Calculated properties

With DFT-HSE06, we obtain for In2SbTe [P4/mmm] a calculated band gap of 0.00 eV.

Calculations on RuCuAl3 [I4mm] with DFT (LDA) yield a density of states within about 0.2 eV of the Fermi level of 0.272 states/eV per atom.

With DFT-r2SCAN, we obtain for Hf4Zr4CN [C2/m] a volume of 18.9 Å³/atom.

With DFT-PBEsol, we obtain for N substituting for O in Cu2OCl2 [Fddd] (1 in 6) a density of states within about 0.4 eV of the Fermi level of 0.638 states/eV per atom.

Calculations on Nb at the Si position (NbSi) in Heusler MnCo2Si [Fm-3m] (1/8 substitution) with rVV10 yield a density of states within about 0.4 eV of the Fermi level of 0.418 states/eV per atom, a spin polarisation near the Fermi level of 50.38 %, a net spin moment of the cell of 40.99 μB and a largest spin moment on one atom of 3.049 μB.

With LAK, we obtain for Hg substituting for In in NaInSe2 [R-3m] (1 in 7) a net spin moment of the cell of 1 μB and a largest spin moment on one atom of 0.093 μB.

With AM05, we obtain for a neutral Nb interstitial in Nb3SnS6 [P6322] (40-atom cell, from the pure elements) (remark: doubtful: it includes the strain energy of another functional's geometry) a formation energy of 1.04 eV.

With MS-B86bl, we obtain for a neutral vacancy on the Pd sublattice (VPd) (site 5 of 5) in Hf-Pd-Al compound HfPd14Al [P4/mmm] (32-atom supercell) a density of states within about 0.4 eV of the Fermi level of 0.951 states/eV per atom.

Calculations on a (010) slab of Pd-Cu-Sn compound Pd4CuSn [C2/m] (thickness t = 8.6 Å) with AM05 yield a density of states within about 0.2 eV of the Fermi level of 0.430 states/eV per atom.

With HISS, we obtain for a (001) film of Ba2CuP2O8 (about 13 Å thick, with S for the outermost O) an electron affinity of 5.55 eV.

With DFT-HSE06, we obtain for Ag at the Zn position (AgZn) in Y2CuZnAs2O2 [P-4m2] (1/4 substitution) (remark: doubtful) a substitution energy of 1.15 eV.

Calculations on S at the Te position (STe) (site 5 of 7) in HfZr3SeTe7 [Pm] (1/14 substitution) with HSE06+D3(BJ) yield a density of states within about 0.4 eV of the Fermi level of 0.125 states/eV per atom.

Calculations on Ag2GeS2Se [Cmc2_1] with DFT-r2SCAN yield a calculated smallest direct gap of 0.846 eV.

Calculations on a (100) slab of scandium silver selenide (ScAgSe2) [P2_12_12_1] (thickness t = 6.0 Å) with r2SCAN+D3(BJ) yield an ionization potential of 5.52 eV.

When AgVO3 (C2/c) is measured, the volume is 14.08 Å³/atom (diffraction). Calculations on alpha-silver vanadium trioxide [C2/c] with DFT-r2SCAN yield a volume of 14.4 Å³/atom.

Calculations on a neutral vacancy on the Co sublattice (VCo) in Sc-Co-In compound ScCo2In [P4/mmm] (32-atom supercell) with DFT-r2SCAN yield a mean outward shift of the defect site's first shell of neighbours of 0.003 Å and a largest shift of a host atom of 0.063 Å.